DFT results

tetragonal GaAgY$_2$ (P4/mmm, tetragonal), pressure: 3 GPa by GGA-PBEsol (remark: without LO-TO splitting) -> highest phonon wavenumber at q = 0 (without LO–TO splitting) 168 cm⁻¹
monoclinic NiPt$_2$IrSi$_4$ (Pm, monoclinic) by MACE-MPA-0 (machine-learned potential) -> V/N 14.3 A^3/atom
orthorhombic VTiO$_4$ (Cmmm, orthorhombic), +0.5% isotropic strain within the (010) plane by PBEsol+U -> net magnetization 0.17 μB/atom
cubic ZnNi$_4$Mn$_3$O$_{12}$ (Im-3, cubic) by PBE+U -> net magnetization 0.75 μB/atom
CoPt2Si6 (I4/mmm), +4.5% shear strain between [100] and [001] by GGA-PBEsol -> electronic DOS in a window of about ±0.2 eV centered on the Fermi energy 0.176 states/eV per atom, strain energy per atom 5.276 meV per atom, shear stress τ 2.524 GPa
orthorhombic Mo$_3$W$_2$Nb (Cmm2, orthorhombic) by r2SCAN meta-GGA -> electronic DOS in a window of about ±0.2 eV centered on the Fermi energy 0.456 states/eV per atom
LiAuCuGa (F-43m) by PET-OMat-S (machine-learned potential) -> formation energy from the elements -0.30 eV per atom
SrMnSbF (P4/nmm), +1.5% biaxial strain in the (001) plane by HSEsol -> theoretical lowest direct band-gap energy E$_{dir}$ 1.654 eV, maximum atom-resolved spin moment 4.288 μ_B
CaIrO3-type gallium sesquioxide (Cmcm, orthorhombic) by GFN1-xTB (tight binding) -> V/N 10.3 A^3/atom [experiment: Ga2O3 (C2/m): volume = 10.44 Å³/atom (273 K, diffraction)]
monoclinic GeSn$_5$N$_8$ (Pm, monoclinic) by optB88-vdW -> V/N 16.4 A^3/atom
trigonal AlInN$_2$ (P3m1, trigonal), +1.5% isotropic strain within the (0001) plane by revPBE -> electron band mass 0.14 m_e
cinnabar-type mercury(II) selenide by PET-MAD-S 1.6+D3(BJ) (machine-learned potential) -> lowest ω$_{opt}$(Γ) (< 0 if imaginary) 31.65 cm⁻¹
orthorhombic AuPSn$_2$O$_6$ (Pmm2, orthorhombic) by WC (remark: doubtful: it includes the strain energy of another functional's geometry) -> formation energy from the elements -0.97 eV per atom
tetragonal bismuth oxyselenide (I4/mmm, tetragonal), -0.8% isotropic strain within the (110) plane by RPBE -> strain energy per atom 1.079 meV per atom, avg. in-plane stress (+ = tension) -1.089 GPa
trigonal MgBa$_2$Br$_6$ (P-3m1, trigonal) by PET-OMAD-S (machine-learned potential) -> formation energy from the elements -1.99 eV per atom
Mg4ZrHfO8 (C2/m) by GGA-PBEsol -> theoretical electronic band gap 4.04 eV
cubic Cu$_2$Ni (Fm-3m, cubic) by MACE-MPA-0 (machine-learned potential) -> Voigt–Reuss–Hill shear modulus 6.54 GPa, Young's modulus (Voigt–Reuss–Hill average) 19.19 GPa, stiffness matrix element C11 106.8 GPa, stiffness matrix element C12 93.53 GPa, stiffness matrix element C44 6.49 GPa
CdZn3O4 (P-4m2) by PET-OMat-S (machine-learned potential) -> V/N 13.4 A^3/atom
tetragonal PbInSe$_2$ (P4/mmm, tetragonal), at the lattice parameters of InPbS$_2$ by GGA-PBEsol -> theoretical electronic band gap 0.00 eV
delafossite CuInO2 (R-3m), -2% uniaxial strain along [0001] by PET-OMat-S+D3(BJ) (machine-learned potential) -> V/N 13.9 A^3/atom [experiment: unstrained CuInO2 (R-3m): volume = 13.60 Å³/atom (diffraction)]
hexagonal Hf$_2$MoC$_3$ (P6$_3$mc, hexagonal), ε_[11-20] = +3%, uniaxial by GGA-PBEsol -> V/N 14.3 A^3/atom
hexagonal diplatinum silicide, +2.4% isotropic strain within the (0001) plane by MACE-MPA-0 (machine-learned potential) -> strain energy per atom 12.13 meV per atom, avg. in-plane stress (+ = tension) 5.178 GPa
M'-LuTaO4 (P2/c), +3% biaxial strain in the (001) plane, other dimensions held by HSE06@PBE -> theoretical lowest direct band-gap energy E$_{dir}$ 6.363 eV
MnFe4Pt2Co3 (Pm) by GGA-PBE -> V/N 12.7 A^3/atom